Computed values

[PET-OMAD-S (machine-learned potential)] Ba₄Ge in I4/m, no. 87 (remark: without LO-TO splitting): highest optical phonon frequency at Γ = 119 cm⁻¹
[MS2] Ta2Ir3Co3 in Pm (remark: doubtful: the cells may be in different spin or electronic states, so their differences needn't come from the stated change): mean density of states in a window of roughly ±0.2 eV centred on EF = 0.584 states/eV per atom
[DFT-r2SCAN] Ca₂MgAg₄Al₃ in P4̄m2, no. 115: E_form = -0.24 eV per atom
[DFT-PBEsol] Li₃Nb₂S₁₁ in C2/c, no. 15: minimum optical phonon frequency ω_min at the Γ point (imaginary modes negative) = 20.24 cm⁻¹
[DFT-PBEsol] SiSn in P63mc (remark: without LO-TO splitting): highest optical phonon frequency at Γ = 343 cm⁻¹
[DFT-r2SCAN] LiYbRhSb in F-43m: mean density of states in a window of roughly ±0.2 eV centred on EF = 2.098 states/eV per atom, Fermi-surface average of vF = 0.986 10⁵ m/s, spin polarisation near the Fermi level = -77.94 %, largest on-site spin moment = 0.378 Bohr magnetons
[rVV10] SnW3Se5Te3 in P3m1: compression modulus = 37 GPa
[DFT-HSE06] Pb₅CdSe₃Te₃ in P3m1, no. 156, -3% biaxial strain in the (11-20) plane: calculated min. direct gap = 0.879 eV, mh* (harmonic average over directions) = 0.215 mₑ, E_strained − E_unstrained = 13.42 meV per atom, mean in-plane stress σ∥ (positive = tensile) = -2.509 GPa
[TPSS] AlB2-type MnB₂ (remark: not the ground state): mean density of states in a window of roughly ±0.2 eV centred on EF = 0.293 states/eV per atom, Fermi-surface average of vF = 5.067 10⁵ m/s, spin polarisation near the Fermi level = 0.88 %, largest on-site spin moment = 1.747 Bohr magnetons; vs lab value: ordered moment 2.6 μB (for Mn, by neutron diffraction)
[SevenNet-0 (machine-learned potential)] Mn₂CoN in P6̄m2, no. 187: E_form = -0.10 eV per atom
[HSEsol] VC in P6₃/mmc, no. 194, started as NiAs type: mean density of states in a window of roughly ±0.2 eV centred on EF = 0.386 states/eV per atom, Fermi-surface average of vF = 5.677 10⁵ m/s
[DFT-HSE06] SnAsSe in Pnna, no. 52: calculated electronic band gap = 1.88 eV
[DFT-PBEsol] Ni₅Sn in Cmmm, no. 65, +2% biaxial strain in the (001) plane: calculated electronic band gap = 0.00 eV
[DFT-PBEsol] NiPt in P2/m, +2% uniaxial strain along [001]: unit-cell edge length a = 6.397 angstrom, b-axis length = 2.657 angstrom, c-axis lattice parameter = 9.163 angstrom, volumetric mass density = 16.23 g cm⁻³, average nearest-neighbor distance = 2.557 angstrom, shortest Pt nearest-neighbour distance = 2.525 angstrom
[HSE06+D3(BJ)] C₂H₆Cu in P2₁/c, no. 14 (remark: doubtful: it includes the strain energy of another functional's geometry): E_form = 0.18 eV per atom
[DFT-r2SCAN] TaAs₂ in C2/m, no. 12, -1.5% uniaxial strain along [010]: mean atomic volume = 17.9 Å^3/atom